First-principles data

At the HSE06+D3 level, Al3GaLi4Te4Se4 (No. 1) shows a ΔE_f of -0.97 eV per atom.
According to r2SCAN, Sr2YAlO5 (Imma) has a ΔE_f of -3.31 eV per atom.
According to r2SCAN, Ta2Bi intermetallic (No. 129) has a ΔE_f of 0.02 eV per atom.
According to r2SCAN, the cerium molybdenum oxide Ce2Mo3O12 (No. 113) has a ΔE_f of -2.69 eV per atom.
According to r2SCAN, CoRhGa2 intermetallic (No. 123) has a ΔE_f of -0.45 eV per atom.
According to r2SCAN, Ho2Te4O11 (C2/c) has a ΔE_f of -2.01 eV per atom.
At the r2SCAN level, L21 AlTaFe2 shows a ΔE_f of -0.29 eV per atom.
According to r2SCAN+D4, the platinum gold titanium telluride PtAuTiTe6 (No. 149) has a ΔE_f of -0.34 eV per atom.
According to r2SCAN, the tantalum rhenium nitride Ta4ReN3 (No. 187) has a ΔE_f of -0.91 eV per atom.
At the r2SCAN level, Hg4Zr5C2N2 (No. 164) shows a ΔE_f of -0.99 eV per atom.
According to r2SCAN, GaNdGe2O7 (No. 14) has a ΔE_f of -2.37 eV per atom.
According to r2SCAN, the iridium manganese silicide Ir2MnSi (No. 139) has a ΔE_f of -0.54 eV per atom.
According to HSE06, In2AlB3O9 (No. 165) has a ΔE_f of -2.36 eV per atom.
According to r2SCAN, the manganese iron nitride MnFe3N5 (No. 156) has a ΔE_f of 0.02 eV per atom.
At the r2SCAN+U+rVV10 level, the aluminum chromium telluride Al7Cr3Te14 (No. 147) shows a ΔE_f of -0.45 eV per atom.
According to PBEsol, YCoAl intermetallic (No. 62) has a ΔE_f of -0.46 eV per atom.
Experimentally, GeS2 (P21/c) has a formation enthalpy of -125 kJ/mol (at 298 K, by fluorine bomb calorimetry). According to r2SCAN+rVV10, GeS2 (No. 24) has a ΔE_f of -0.37 eV per atom.
According to r2SCAN+rVV10, the lead scandium titanium nitride Pb2Sc5Ti2N6 (No. 194) has a ΔE_f of -1.75 eV per atom.
At the r2SCAN level, KMgP (P4/nmm) shows a ΔE_f of -0.81 eV per atom.
According to r2SCAN, YInS3 (Pnma) has a ΔE_f of -1.54 eV per atom.
According to r2SCAN, the scandium hafnium nitride Sc2HfN3 (No. 164) has a ΔE_f of -2.12 eV per atom.
At the r2SCAN level, Ti2CN (No. 123) shows a ΔE_f of -1.50 eV per atom.
At the r2SCAN level, Ni6RuPt5 intermetallic (No. 123) shows a ΔE_f of -0.07 eV per atom.
At the r2SCAN level, Mg3B14C6N8 (P-3) shows a ΔE_f of -0.71 eV per atom.
At the r2SCAN level, ReAsS (No. 31) shows a ΔE_f of -0.32 eV per atom.
According to PBEsol, the yttrium palladium silicide YPd2Si (No. 62) has a ΔE_f of -1.04 eV per atom.
According to r2SCAN+rVV10, Si5O25P6 (No. 148) has a ΔE_f of -2.64 eV per atom.
According to r2SCAN+U, the zinc molybdenum oxide ZnMo2O4 (No. 3) has a ΔE_f of -1.69 eV per atom.
According to HSEsol, La2O2Te (No. 139) has a ΔE_f of -3.24 eV per atom.
At the r2SCAN level, BaPtO2 (Pnma) shows a ΔE_f of -1.81 eV per atom.
At the HSE06 level, K3Mg3H2F7 (P4/mmm) shows a ΔE_f of -2.71 eV per atom.
At the r2SCAN level, SnGeO4 (No. 13) shows a ΔE_f of -1.80 eV per atom.